First-principles data

[DFT-LDA] ordered In0.5Ga0.5Sb [P3m1] (remark: doubtful): arithmetic mean of the Voigt and Reuss shear moduli = 25.87 GPa, Hill-averaged Young's modulus = 66.14 GPa, elastic constant C11 = 85.31 GPa, elastic constant C12 = 34.18 GPa, elastic constant C13 = 25.87 GPa, elastic constant C33 = 105.4 GPa
[PET-OMAD-S (machine-learned potential)] Nb: arithmetic mean of the Voigt and Reuss shear moduli = 22.19 GPa, Hill-averaged Young's modulus = 63.39 GPa, elastic constant C11 = 196.3 GPa, elastic constant C12 = 123.0 GPa, elastic constant C44 = 15.66 GPa [lab value: shear modulus 37.5 GPa (bcc, polycrystal, 298 K, commercial purity), Young's modulus 103.4 GPa (bcc), C11 246 GPa (single crystal, 300 K), C12 134.5 GPa (bcc), C44 28.7 GPa (single crystal, 300 K)]
[PET-OMat-S (machine-learned potential)] potassium scandium iron oxide KScFe2O4 [P4/mmm]: arithmetic mean of the Voigt and Reuss shear moduli = 31.63 GPa, Hill-averaged Young's modulus = 82.80 GPa, elastic constant C11 = 237.0 GPa, elastic constant C12 = 114.0 GPa, elastic constant C13 = 15.26 GPa, elastic constant C33 = 63.98 GPa
[PET-OMat-S (machine-learned potential)] nickel cobalt silicide NiCo2Si [Fm-3m] (remark: doubtful: the cell is unstable against strain in DFT): arithmetic mean of the Voigt and Reuss shear moduli = 46.85 GPa, Hill-averaged Young's modulus = 131.2 GPa, elastic constant C11 = 227.3 GPa, elastic constant C12 = 217.4 GPa, elastic constant C44 = 133.4 GPa, ν (Hill average) = 0.401